First-principles data

We ran r2SCAN on rock-salt SrO (+1.6% (001) biaxial strain) and found that its calculated band gap is 3.69 eV. When unstrained SrO (Fm-3m) is measured, the band gap is 5.7 eV.
When TaNiCu (P-6m2) is calculated with r2SCAN, the resistivity at 300 K is 27.7 μΩ cm.
We ran r2SCAN on AgCuSc2Se4 (I-42m) (remark: without LO-TO splitting) and found that its top optical phonon is 274 cm⁻¹.
When ordered Sc0.5In0.5N (R-3m) is calculated with HSEsol, the calculated smallest direct gap is 2.616 eV.
We ran PET-OMAD-S (machine-learned potential) on Li3Lu2ScPt3Si3 (Imm2) and found that its energy of formation is -0.86 eV per atom.
We ran vdW-DF-C09 on Na3AlAsP (C2/m) and found that its energy of mixing from Na3AlAs2 and Na3AlP2 in the Ibam structure is 1.264 meV/atom.
We ran r2SCAN on Cs2NaAlBr6 (Fm-3m) and found that its mean electron mass is 0.37 electron masses.
We ran r2SCAN on GaInN2 (Pmn21) and found that its density is 6.587 g/cm³, its mean distance to the nearest neighbour is 1.996 Å, its lattice constant a is 3.344 Å, its lattice constant b is 6.770 Å, its lattice constant c is 4.734 Å and its mean distance from the Ga site to its 4 nearest neighbours is 1.975 Å.
When CsNaMg2P2 (P4mm) is calculated with HSE06, the calculated band gap is 1.79 eV.
We ran r2SCAN on MnCo2Ge (Fm-3m) (under 2.5 GPa) and found that its calculated band gap is 0.00 eV. As measured, MnCo2Ge (L21 Heusler, Fm-3m) at ambient pressure has a band gap of 0 eV (metallic, no gap).
When RhAlBr6 (C2) is calculated with vdW-DF3-opt2 (remark: doubtful: it includes the strain energy of another functional's geometry), the energy of formation is -1.07 eV per atom.
When Ta3Co2Cu (P-3m1) is calculated with LDA, the density of states within about 0.2 eV of the Fermi level is 0.810 states/eV per atom.
We ran PBEsol on Li4AgCl5 (R-3m) and found that its bulk modulus is 37 GPa.
We ran rMS-RPBEl on Sr3Ag2Cd2P4 (P-3m1) (remark: doubtful: it includes the strain energy of another functional's geometry) and found that its energy of formation is -0.67 eV per atom.
When TiGeO4 (I-4m2) (-2% biaxial strain in the (001) plane) is calculated with LDA, the calculated smallest direct gap is 2.636 eV.
We ran LDA on Cu2MoBr6 (R-3) (+1.2% (0001) biaxial strain) and found that its net moment is 0.22 μB per atom.